## CrK3F7 in P4/mbm, #127, magnetic moments reversed on every other (100) plane
DFT-HSE06 results
calculated lowest direct band-gap energy E_dir: 2.248 eV
largest single-site spin moment (m_max): 1.972 μ_B

## eta2-AlCu in C2/m, -0.8% uniaxial strain along [100]
PET-OMAD-S (machine-learned potential) results
volume: 13.5 A^3/atom
experimental value: unstrained AlCu (C2/m): volume 14.03 Å³/atom (diffraction)

## MnCdTe2 in Pm, #6
LDA (VWN) results
largest single-site spin moment (m_max): 4.112 μ_B

## AlB2N2P in P3m1
DFT-PBEsol results
lowest optical-branch frequency at the BZ center (negative for an imaginary mode): 197.2 1/cm

## AlPt in R-3m, #166
DFT (LDA) results
volume: 14.4 A^3/atom

## NbTaC2 in Pmma, #51
DFT-PBEsol results
heat of formation: -0.56 eV/atom

## Hf2SnBaO6 in P4/mmm, #123, under an applied pressure of 2 GPa
DFT-PBE results
calculated energy gap: 3.19 eV

## Ta2HfVGe2 in Amm2, #38, under an applied pressure of 6 GPa
DFT-PBEsol results
N(E) within ~0.2 eV of EF: 0.712 states/eV per atom

## FeCa2I6 in Fm-3m, #225
DFT-PBE results
volume: 35.1 A^3/atom

## AlIn6Sb7 in Cm, #8
DFT-PBE results
volume: 35.5 A^3/atom

## rutile TiO2 in P42/mnm, #136
DFT-r2SCAN results
remark: doubtful: it includes the strain energy of another functional's geometry
heat of formation: -3.36 eV/atom
experimental value: formation enthalpy -945 kJ/mol (rutile, 298.15 K)

## Cd3Mg5S8 in Cmm2, #35
PET-MAD-S 1.6 (machine-learned potential) results
remark: without LO-TO splitting
highest optical phonon frequency at Γ: 386 1/cm

## In6Se5S, nanosheet
GLLB-SC results
calculated energy gap: 2.98 eV

## AlInO3 in R32, #155, +1% biaxial strain parallel to (0001), zero out-of-plane strain
HSE06@PBE results
calculated energy gap: 3.98 eV

## Ga6P3As2Sb in P3m1, #156
GFN1-xTB (tight binding) results
lowest optical-branch frequency at the BZ center (negative for an imaginary mode): 26.69 1/cm

## SnSb2O4 in R-3m, #166, under an applied pressure of 2 GPa
r2SCAN+D3(BJ) results
volume: 15.2 A^3/atom

## W3Mo in P2/m
PET-OMAD-S (machine-learned potential) results
volume: 15.6 A^3/atom

## TiAsCl in P3m1, #156
PBE+SOC results
directionally averaged hole effective mass (harmonic mean): 1.721 mₑ

## Ni3FeS8 in R-3, #148
DFT-r2SCAN results
N(E) within ~0.4 eV of EF: 0.662 states/eV per atom

## B1 ZnS
DFT-PBEsol results
longitudinal wave speed cL in a polycrystal: 5.763 km/s
polycrystalline transverse sound velocity: 3.187 km/s
Debye temperature from elastic constants: 421.4 K
experimental value: ZnS (phase not stated): longitudinal speed of sound 5.47 km/s; ZnS (sphalerite, F-43m): transverse speed of sound 2.56 km/s; ZnS (β (cubic), F-43m): Debye temperature 340 K (single crystal)

## LaBa2AsO6 in Fm-3m, #225
WC results
volume: 14.9 A^3/atom

## GeSi3 in P-6m2, +1.5% biaxial strain in the (11-20) plane
PET-OMAD-S (machine-learned potential) results
volume: 21.0 A^3/atom

## Al2B4N3As3 in Amm2, #38, at the lattice parameters of Al2B4N3P3
rev-vdW-DF2 results
directionally averaged hole effective mass (harmonic mean): 0.493 mₑ

## Ni in Im-3m
DFT-PBE results
total magnetic moment per atom: 0.55 μB/atom
experimental value: Ni (bcc, Im-3m): saturation moment per atom 0.52 μB (film, grown on GaAs(100), thickness up to 3.5 nm)